Computed values

Formula, Space group, System, Theory, Remark, Volume [Å3/atom], measured
CoPt3Ni4, "P4/mmm, tetragonal", -, PBEsol, -, 12.3, -
Rb3MoO3F3, "R3, rhombohedral", -, PBEsol, -, 18.8, -
Mg2Y6Ga3Si, I4mm, -0.8% biaxial strain in the (001) plane, HISS, -, 23.7, -
Ca6AgAuIn4, "I4/mmm, tetragonal", -, HSE06, -, 27.6, -
MgAuZn2Se4, "I-42m, tetragonal", biaxially strained by -1.2% in the (001) plane, PET-OMAD-S (machine-learned potential), -, 23.5, -
CaS3, "Aea2, orthorhombic", -, SevenNet-l3i5 (machine-learned potential), doubtful: it relaxed to a cell whose proportions differ from the given one's by over 8%, 23.0, -
TaRuPt4, "F-43m, cubic", -, HSE06, -, 16.0, -
SiO2, "P2_1, monoclinic", at 8 gigapascals, r2SCAN, -, 11.9, SiO2 (P3221) at ambient pressure: volume = 12.55 Å³/atom (diffraction)
SrY2Te4, "P2/m, monoclinic", -, PBEsol, -, 35.4, -
h-BN, P63/mmc, at 2 GPa, GFN1-xTB (tight binding), -, 8.4, BN (P63/mmc) at ambient pressure: volume = 9.04 Å³/atom (diffraction)
Al3Tl2P3S3, Pm, -, HSE06, -, 23.8, -
PbZn4Se3Te2, "R3m, rhombohedral", -, PET-MAD-S 1.6 (machine-learned potential), -, 27.5, -
KLiO, P4/nmm, -, HSE06, -, 13.2, -
MgIn8, "I4/mmm, tetragonal", -, r2SCAN, -, 25.5, -
FeNi2Te4, "C2/m, monoclinic", at 5 gigapascals, N12, -, 17.9, -
B2AsN, "P-4m2, tetragonal", biaxially strained by +1% in the (001) plane, PBEsol, -, 9.6, -